r2SCAN+U run on LiNi2RhO4 in Cmmm finished: maximum altermagnetic splitting ΔE_max = 0.46 eV, mean altermagnetic spin-splitting energy ⟨ΔE⟩ = 0.035 eV, altermagnetic (AM) stabilisation energy ΔE = min(E_non-AM) − min(EAM) = 1.0 meV per magnetic atom
DFT-HSE06 run on (NH4)2B4O7·H2O in Cc finished: theoretical electronic band gap = 5.6 eV
DFT-r2SCAN run on CrWO4 in P2/c finished: heat of formation = -2.3 eV per atom
PBE+U run on Ba2MnFeO6 in R-3m finished: magnetization M = 0.4 μ_B/atom
DFT-r2SCAN run on TiMnCuBe3 in P63mc finished: heat of formation = -0.2 eV per atom
DFT-HSE06 run on AgInAl2Te5 in P1 finished: magnetization M = 0.0 μ_B/atom
the RPA on the volume (on PBEsol's orbitals) run on Li3AuO3 in P42/mnm finished: V0 (RPA) = 10.66 Å³ per atom [measured: volume 10.60 Å³/atom (diffraction)]
DFT-r2SCAN run on CuNiF4 in I41md finished: magnetization M = 0.0 μ_B/atom
r2SCAN+rVV10 run on Ba4Fe2Te5I4 in I4/m finished: magnetization M = 0.0 μ_B/atom
DFT-r2SCAN run on NaMn2N2 in I4/mmm finished: V/N = 14 Å³ per atom
DFT-PBE run on Zr6CoSb2 in P-62m finished: magnetization M = 0.0 μ_B/atom
DFT-r2SCAN run on NaGaH8 in C2221 finished: volumetric mass density = 1.18 g/cm^3, cohesive energy = 2.33 eV per atom
r2SCANh run on Y2PH3 in P-3m1 finished: heat of formation = -1.1 eV per atom
DFT-r2SCAN run on CaO2 in I4/mmm finished: r2SCAN electronic dielectric constant = 3.20
r2SCAN+U run on Be2MnO3 in Cc finished: V/N = 9 Å³ per atom
r2SCAN+U run on Ni2TeO6 in P42/mnm (remark: the magnetic order is undecided) finished: maximum magnetic moment on an individual atom = 1.20 μ_B, spontaneous magnetization = 0.26 T, magnitude of the spin polarization at the Fermi level = 100 %, E(lowest non-FM order) − E(FM) = 1.9 meV per magnetic atom
r2SCAN+U+rVV10 run on Mn4SiO4(TeO3)Br2 in P21/m finished: magnetization M = 0.0 μ_B/atom
r2SCAN+rVV10 run on gaspéite (NiCO3) finished: magnetization M = 0.0 μ_B/atom
DFT-HSE06 run on Rb2PbZnBr6 in C2/m finished: theoretical electronic band gap = 3.5 eV
r2SCAN+U+rVV10 run on K3Fe2Cl9 in Cm finished: volumetric mass density = 2.64 g/cm^3, decomposition energy (negative if stable) = 1 meV/atom
r2SCAN+rVV10 run on Na3MgAsS in P21/m finished: magnetization M = 0.0 μ_B/atom
DFT-r2SCAN run on Mo2FeSi2 in P4/mbm finished: magnetization M = 0.0 μ_B/atom
r2SCAN+rVV10 run on TlRh2SbO6 in R-3 finished: bulk modulus K = 71 GPa
r2SCAN+rVV10 run on N2O4 in P-1 finished: heat of formation = -0.2 eV per atom